compound, symmetry, system, functional, remark, result, experiment
WMoSe4, Pm, -, SevenNet-0+D3(BJ) (machine-learned potential), -, atomic volume 20 Å3/atom, -
Si (elemental silicon), Cmcm, -, GFN1-xTB (tight binding), doubtful, average DOS within approximately ±0.4 eV of the Fermi level 0.659 states/eV per atom; energy relative to the Pm-3m phase -2.92 meV/atom, -
FeMn, Cmmm, under biaxial strain of +1.2% in the (010) plane, r²SCAN, doubtful: it relaxed to a cell whose proportions differ from the given one's by over 8%, atomic volume 13 Å3/atom, -
LaAg4Al2, I4/mmm, -, BEEF-vdW, -, average DOS within approximately ±0.2 eV of the Fermi level 0.442 states/eV per atom, -
BiPbAu, P3m1, in the AuSnBi lattice, HSE, -, computed VBM–CBM gap 0.0 eV, -
Ti3HfCN3, P4/mmm, -, PBEsol+DMFT, -, largest lasting magnetic moment of any d shell in the paramagnetic regime 0.140 μ_B; instantaneous d-shell moment (maximum over sites) 1.458 μ_B; quasiparticle mass enhancement 1.173, -
CO₂ (carbon dioxide), P4₂/mnm, -, HSE06+D3, -, computed VBM–CBM gap 8.3 eV, -
AgF (argentous fluoride), -, isolated sheet, GGA-PBEsol, -, mean nearest-neighbor separation 2.356 angstrom; height difference Δz between the highest and lowest atoms 3.564 angstrom; cell length a 3.123 angstrom; mean Ag-site bond distance (CN = 5) 2.433 angstrom, -
AlGaZn₂, C2/m, "+2.4% (001) biaxial strain, out-of-plane dimension fixed", PET-MAD-S 1.6 (machine-learned potential), -, E_strained − E_unstrained 7.653 meV/atom; ⟨σ∥⟩ (tension positive) 3.131 GPa, -
Au₄ScCa₃, P4/mmm, -, PET-MAD-S 1.6 (machine-learned potential), -, atomic volume 22 Å3/atom, -
Sn₂TiS₂Te₂Se₂, C2/m, under biaxial strain of -1% in the (100) plane, HSE06+D3(BJ), doubtful, average DOS within approximately ±0.2 eV of the Fermi level 0.154 states/eV per atom, -
ZnS (zinc monosulfide), P6₃mc, under biaxial strain of +1% in the (0001) plane, Stillinger-Weber (force field), -, E_strained − E_unstrained 1.159 meV/atom; ⟨σ∥⟩ (tension positive) 0.923 GPa, -
RhScGe, P-62m, "ε_[11-20] = -1.6%, uniaxial", GGA-PBEsol, -, atomic volume 16 Å3/atom, -
PtRu5Al6, Cmmm, -, MGGAC, -, computed VBM–CBM gap 0.0 eV, -
FeSc₃O₆, Cmc2₁, -, HSE, not the ground state, net magnetization 0.5 μB per atom, -
Cu2O, Imma, -0.5% biaxial strain in the (010) plane, PET-MAD-S 1.6 (machine-learned potential), doubtful: it relaxed to a cell whose proportions differ from the given one's by over 8%, atomic volume 13 Å3/atom, unstrained Cu2O (Pn-3m): volume 12.96 Å³/atom (diffraction)